Calculated properties

Q: What does the study of a defect (r²SCAN, against HSE06's band edges) give for antimony at the aluminum position in Ga3AlN4 (gallium aluminum nitride) (Cm)?
A: The defect's formation energy in mid-gap, under the growth that favours it is 3.29 eV.

Task: estimate the DFT (r2SCAN) result for LuBiS3 (R3c).
Answer: net moment 0.0 μB per atom

Task: estimate the DD-r²SCANH with spin-orbit coupling result for AgAlTeSe (Cc).
Answer: excess of the least direct gap over the band gap by DD-r2SCANH 0.00 eV

Q: What does the study of a defect (r²SCAN, against HSE06's band edges, with one trapped carrier's self-interaction removed) give for Ti on V's site in α-Zn2V2O7 (C2/c)?
A: The defect's formation energy in mid-gap, under the growth that favours it is 1.35 eV.

Q: What does DFT (r2SCAN) give for intermetallic Ti4WIr3 (P4/mmm)?
A: The calculated band gap is 0.0 eV.

Task: estimate the the RPA on formation and cohesion (on r²SCAN's orbitals) result for Nb3C (niobium carbide) (Pmmn).
Answer: formation energy by the RPA -0.37 eV per atom and cohesive energy by the RPA 7.36 eV per atom

Task: estimate the PET-MAD, on structures that it relaxed and DFT didn't result for the (012) facet of Mn3CoB4 (manganese cobalt boride) (Pm) (remark: on the MnB side of (012), O next to Mn, H to B and Mn).
Answer: barrier to splitting adsorbed H2O by a learned potential, which relaxed the structures 1.03 eV and transition-state energy for splitting H2O by a learned potential, which relaxed the structures -0.059 eV

Q: What does DFT (r2SCAN) give for intermetallic Zr2Ni3 (Cmcm)?
A: The mean energy of a set of vacancies is 1.01 eV.

Q: What does DFT (r2SCAN) give for BiInTe2 (bismuth indium telluride) (R-3m)?
A: The energy of formation is -0.3 eV per atom.

Task: estimate the DFT (r2SCAN) result for the (001) facet of SnSiS4 (I-4).
Answer: surface energy 0.6 J/m²

Q: What does DFT (r2SCAN) give for the (001) facet of Pd2Ge (palladium germanide) (I4/mmm)?
A: The surface energy is 1.2 J/m².

Task: estimate the hybrid DFT (HSE06) result for MnCr2O4 (Fd-3m).
Answer: calculated least direct gap 4.19 eV
Measurements on it find a band gap of 2.5 eV (single crystal, 10 K, optical conductivity onset from reflectivity).

Q: What does r²SCAN, against HSE06's band edges give for interstitial selenium in MgZrO3 (magnesium zirconium oxide) (R3c)?
A: The defect's donor level, below the conduction-band bottom is 2.95 eV, the defect's acceptor level, above the valence-band top is 3.72 eV and the defect's deepest level, from the nearer band edge is 2.95 eV.

Task: estimate the r²SCAN+rVV10 result for Sc4SiTe3 (P2/c).
Answer: volume 24 Å³ per atom

Task: estimate the DFT (r2SCAN) result for InRu2O6 (indium ruthenium oxide) (P321).
Answer: bulk modulus 220 GPa

Q: What does r²SCANh give for Bi17In6GaO36 (P1)?
A: The calculated least direct gap is 3.37 eV, the calculated band gap with spin-orbit coupling is 3.08 eV, the density is 8.35 g/cm³ and the energy above competing phases is 76 meV/atom.

Task: estimate the DFT-PBEsol result for GaTi15O32 (gallium titanium oxide) (P-4m2).
Answer: bulk modulus 186 GPa

Q: What does DFT (r2SCAN) give for Hf5TiN6 (C2/m)?
A: The density is 12.55 g/cm³, the energy above competing phases is 40 meV/atom, the cohesive energy is 7.32 eV/atom and the states at Fermi level is 0.32 per eV per atom.

Q: What does DFT (r2SCAN) give for intermetallic GdMgGa (P-62m)?
A: The calculated band gap is 0.0 eV.

Task: estimate the HSE06+D3 result for Mo7(AsF6)F42 (Immm).
Answer: volume 18 Å³ per atom

Task: estimate the the study of a defect in HSE06 (in r²SCAN's lattice) result for chromium at the hafnium position in o-HfO2 (Pca2_1).
Answer: defect's donor level by HSE06, below the conduction-band bottom 5.09 eV and defect's acceptor level by HSE06, above the valence-band top 1.56 eV

Q: What does r²SCAN+D4 give for YBiOSe2 (P4/nmm)?
A: The bulk modulus is 64 GPa.

Q: What does r²SCAN0 give for Y8Al7VO24 (P-1)?
A: The energy of formation is -3.7 eV per atom.

Q: What does HSEsol give for BaCu2GeS4 (P3_121)?
A: The net moment is 0.0 μB per atom.